DFT results

BaAg2SnS4 (I222)
functional: DFT-r2SCAN
volume: 25.4 Å³/atom
measured: volume 24.78 Å³/atom (diffraction)

BiInO4 (Cmmm)
functional: r2SCAN+rVV10
volume: 13.2 Å³/atom

rhombohedral BiAsTe₃ (R3m)
functional: optB86b-vdW
volume: 31.2 Å³/atom

tetragonal In₈MgLa₂ (P4/mmm)
functional: DFT-r2SCAN
volume: 26.9 Å³/atom